Formula; Symmetry; System; Functional; Remark; Result; expt.
BaSr₂Ti₃O₉; P3̄m1, no. 164; substitutional Hf impurity at the Ti site (site 1 of 2), 1 in 6; DFT-HSE06; -; "calculated largest gap near E_F 3.414 eV; calculated ε(lowest unoccupied) − ε(highest occupied) 3.414 eV"; -
Fe₂CoPtB₂; Fmm2, no. 42; (110) surface plane, 3.7 Å film; DFT-PBEsol; -; "average distance from each atom to its closest neighbor 2.004 Å; film thickness (nucleus to nucleus) 2.393 Å; shortest interatomic distance 1.851 Å"; -
TiNiGe; Pnma, no. 62; -; rVV10; -; calculated band gap E_g 0.00 eV; -
Ag₇Cu₂; C2/m, no. 12; neutral Ag vacancy defect (site 4 of 4), 27-atom cell; OFR2; -; D(E) averaged from about 0.4 eV below to about 0.4 eV above E_F 0.269 states/eV per atom; -
V₃Cr₅; Cmmm, no. 65; neutral Cr vacancy defect (site 1 of 3), 32-atom cell, V-rich; DFT-PBEsol; -; energy of formation 4.04 eV; -
AgCu2; I4/mmm; (110) surface, 3.8 Å film; EAM (force field); -; surface energy per unit area 1.20 J m⁻²; -
SnTe₂; P3̄m1, no. 164; (0001) surface plane, 22.8 Å film; DFT-PBEsol; -; surface energy per unit area 0.17 J m⁻²; -
FePt2; P-62m; -; DFT-HSE06; -; "D(E) averaged from about 0.2 eV below to about 0.2 eV above E_F 0.424 states/eV per atom; spin polarization near the Fermi level -52.65 %; maximum spin magnetic moment on a single atom 3.644 μB"; -
ordered Al₀.₂₅Ga₀.₇₅Te₀.₁₂₅S₀.₆₂₅Se₀.₂₅; Cm, no. 8; -; r²SCAN+D3(BJ); doubtful; electron effective mass 0.50 mₑ; -
BaSrSi; F4̄3m, no. 216; (110) surface plane, 10.9 Å film; MS-B86bl; doubtful: it includes the strain energy of another functional's geometry; surface energy per unit area 0.47 J m⁻²; -
RuRh₂Ga₃; P4/mmm, no. 123; (101) surface plane, 8.5 Å film; HISS; -; vacuum work function 4.30 eV; -
TiNbSi₄; C2/m, no. 12; -; MACE-MPA-0 (machine-learned potential); -; softest optical mode frequency at q = 0 (negative if unstable) 112.5 cm^-1; -
ordered BiSeI₀.₅Cl₀.₅; Pmn2₁, no. 31; -; DFT-PBEsol; -; harmonic mean of the directional hole effective masses 1.010 mₑ; -
GeBi2S4; R-3m; sheet, 2 layers; r²SCAN+rVV10; -; CBM depth below vacuum 5.12 eV; -
CaAg₃In; I4mm, no. 107; -; DFT-HSE06; -; calculated band gap E_g 0.00 eV; -
Zr₄VCN₄; I4mm, no. 107; (110) surface plane, 6.8 Å film; DFT-r2SCAN; -; surface energy per unit area 1.52 J m⁻²; -
CaIn₂SnTe₄; P2/m, no. 10; neutral interstitial Ca, 32-atom cell, from the pure elements; DFT (LDA); doubtful: it includes the strain energy of another functional's geometry; energy of formation -2.01 eV; -
TiAl2; I41/amd; Ag substituting for Al (next to 8 Al and 4 Ti), 1 in 16; DFT-r2SCAN; -; D(E) averaged from about 0.4 eV below to about 0.4 eV above E_F 0.432 states/eV per atom; -
Y₅Pt₂Ag; Fmmm, no. 69; -; DFT-PBEsol; -; D(E) averaged from about 0.4 eV below to about 0.4 eV above E_F 1.029 states/eV per atom; -
ordered Si₀.₅Sn₀.₅; Pm, no. 6; substitutional As impurity at the Sn site (site 3 of 6), 1 in 12; DFT-HSE06; -; "calculated largest gap near E_F 0.378 eV; calculated ε(lowest unoccupied) − ε(highest occupied) 0.000 eV"; -
ScWO₄; Cmmm, no. 65; (010) surface plane, 10.4 Å film; DFT-HSE06; -; D(E) averaged from about 0.2 eV below to about 0.2 eV above E_F 0.245 states/eV per atom; -
chalcopyrite ZnSiAs₂; I4̄2d, no. 122; substitutional Mg impurity at the Zn site, 1 in 10; PET-MAD-S 1.6 (machine-learned potential); -; substitution energy E_sub -0.37 eV; -
Ag₃Sn; P6₃/mmc, no. 194; -; DFT-PBEsol; -; cell volume per atom 18.2 Å³/atom; Ag3Sn (Pmmn): volume = 18.49 Å³/atom (diffraction)
GeBi₄Te₇; P3̄m1, no. 164; substitutional Sb impurity at the Bi site (site 2 of 2), 1 in 12; DFT-HSE06; doubtful: it includes the strain energy of another functional's geometry; substitution energy E_sub 0.32 eV; -
Rh₄NiIn₅; P4/mmm, no. 123; (110) surface plane, 8.8 Å film; HSEsol; -; D(E) averaged from about 0.2 eV below to about 0.2 eV above E_F 0.424 states/eV per atom; -
BaScAuSe3; P21/m; neutral Au-on-Sc antisite, 24-atom cell, from the pure elements; PET-MAD-S 1.6 (machine-learned potential); -; energy of formation 6.05 eV; -
RuMn₃S₆; R3̄, no. 148; neutral Mn vacancy defect (site 2 of 2), 30-atom cell, from the pure elements; DFT-PBEsol; not the ground state; energy of formation 1.98 eV; -
MgBiS₂Br; C2/m, no. 12; (100) surface plane, 6.3 Å film; DFT-r2SCAN; -; VBM depth below vacuum 5.50 eV; -
Pd3Au; I4/mmm; (100) surface, 5.9 Å film; DFT-r2SCAN; -; D(E) averaged from about 0.2 eV below to about 0.2 eV above E_F 1.657 states/eV per atom; -
FeSO₄F; C2/c, no. 15; substitutional Ti impurity at the Fe site, 1 in 4; r²SCAN+rVV10; not the ground state; substitution energy E_sub -4.92 eV; -
MnPdNiAu; I4̄m2, no. 119; -; mBEEF; doubtful; "D(E) averaged from about 0.4 eV below to about 0.4 eV above E_F 0.645 states/eV per atom; maximum spin magnetic moment on a single atom 4.081 μB"; -
MnAl6; Cmcm; Si substituting for Al (site 2 of 3), 2.78% Si; HSEsol; -; D(E) averaged from about 0.4 eV below to about 0.4 eV above E_F 0.219 states/eV per atom; -